{"formula": "LaCu2BiO2Se2", "sg": "Cmm2", "case": "on the lattice of LaCu2BiO2Te2", "xc": "HSE06", "calculated E_gap [eV]": 1.19}
{"formula": "LiAlO₂", "sg": "Cm, monoclinic", "xc": "HSE06", "calculated E_gap [eV]": 5.41}
{"formula": "Cu3PSe4", "sg": "Pmn21", "case": "+3% uniaxial strain along [100]", "xc": "HSE06", "remark": "doubtful: the result may owe much to the strain of another method's geometry", "calculated E_gap [eV]": 1.09, "measured": "unstrained Cu3PSe4 (Pmn21): band gap = 1.4 eV (powder, 295 K, diffuse reflectance)"}
{"formula": "RhNi₅Cu₄", "sg": "P4/mmm, tetragonal", "xc": "PBEsol", "calculated E_gap [eV]": 0.00}
{"formula": "TaVAu₄Ni₂", "sg": "C222, orthorhombic", "case": "using the TaVPt₄Ni₂ cell parameters", "xc": "HSEsol", "calculated E_gap [eV]": 0.00}
{"formula": "C20H28Br2O4", "sg": "P21/c", "xc": "r2SCAN+D3(BJ)", "calculated E_gap [eV]": 4.16}
{"formula": "Al₆Se₅S", "sg": "P3m1, trigonal", "xc": "PBEsol+D3(BJ)", "calculated E_gap [eV]": 1.26}
{"formula": "orthorhombic BeSiN2", "sg": "Pna21", "case": "-1.5% biaxial strain in the (001) plane", "xc": "HSEsol", "calculated E_gap [eV]": 6.22}
{"formula": "Hf₂TaPtSi₄", "sg": "Pmm2, orthorhombic", "xc": "r2SCAN", "calculated E_gap [eV]": 0.00}
{"formula": "Cd₄OS₃", "sg": "Pmn2₁, orthorhombic", "case": "+1.5% uniaxial deformation along [100]", "xc": "LC-ωPBE", "calculated E_gap [eV]": 6.75}
{"formula": "SO₂", "sg": "Aea2, orthorhombic", "case": "+1% uniaxial deformation along [010]", "xc": "B1WC", "calculated E_gap [eV]": 4.42}
{"formula": "Ni2PtAl3", "sg": "P3m1", "case": "+1% biaxial strain in the (10-10) plane", "xc": "HSE06", "calculated E_gap [eV]": 0.00}